First-principles data

Calculations on Zn4Se3Te (Pmm2) (+5.4% shear strain between [100] and [001]) with rVV10 (remark: without LO-TO splitting) yield a top optical phonon of 223 cm-1.
With PET-OMAD-S (machine-learned potential), we obtain for the lithium nitride LiN₃ (No. 166) (remark: without LO-TO splitting) a top optical phonon of 2238 cm-1. Experimentally, LiN3 (C2/m) has a highest zone-centre phonon of 2092 cm⁻¹ (infrared-active asymmetric azide stretch).
With r²SCAN, we obtain for ordered Rb₀.₅K₀.₅O (No. 15) (remark: without LO-TO splitting) a top optical phonon of 834 cm-1.
With HSE06, we obtain for intermetallic Rh₂PtCuAl₄ (No. 21) (remark: without LO-TO splitting) a top optical phonon of 464 cm-1.
Calculations on the cadmium platinum tin oxide CdPtSn₂O₆ (No. 65) (pressure: 3 GPa) with PET-OMat-S (machine-learned potential) (remark: without LO-TO splitting) yield a top optical phonon of 696 cm-1.
With SevenNet-l3i5 (machine-learned potential), we obtain for the barium tantalum oxide Ba₂Ta₂O₇ (No. 74) (remark: without LO-TO splitting) a top optical phonon of 802 cm-1.
Calculations on ZrCoNiZn (F-43m) (+1% uniaxial strain along [111], other dimensions held) with HSE06 (remark: without LO-TO splitting) yield a top optical phonon of 230 cm-1.
With r²SCAN, we obtain for ordered Mo₁.₅W₀.₅N (No. 25) ([001] axis strained uniaxially by +1%) (remark: without LO-TO splitting) a top optical phonon of 572 cm-1.
Calculations on the magnesium tin telluride MgSnTe₂ (No. 166) (pressure: 1.5 GPa) with r²SCAN (remark: without LO-TO splitting) yield a top optical phonon of 257 cm-1.
With BEEF-vdW, we obtain for ordered CdS₀.₅Se₀.₂₅Te₀.₂₅ (No. 156) (remark: without LO-TO splitting) a top optical phonon of 269 cm-1.
With PBEsol, we obtain for Mg2SiO4 (Fd-3m) (+1% biaxial strain in the (110) plane) (remark: without LO-TO splitting) a top optical phonon of 797 cm-1. Experiment gives unstrained Mg2SiO4 (Fd-3m) a highest zone-centre phonon of 834 cm⁻¹ (Raman).
Calculations on RaGaO₆I (No. 149) with PET-MAD-S 1.6 (machine-learned potential) (remark: without LO-TO splitting) yield a top optical phonon of 660 cm-1.
With HSE06, we obtain for intermetallic ZrCo₃Al₂ (No. 123) (remark: without LO-TO splitting) a top optical phonon of 395 cm-1.
With r²SCAN, we obtain for In2Sc3N5 (R3m) (on the lattice of Ga2Sc3N5) (remark: without LO-TO splitting) a top optical phonon of 779 cm-1.
With PBEsol, we obtain for ordered Ta₀.₅Nb₀.₅CoSi (No. 115) (remark: without LO-TO splitting) a top optical phonon of 378 cm-1.
Calculations on intermetallic RhIrCu₄ (No. 123) with PBEsol (remark: without LO-TO splitting) yield a top optical phonon of 259 cm-1.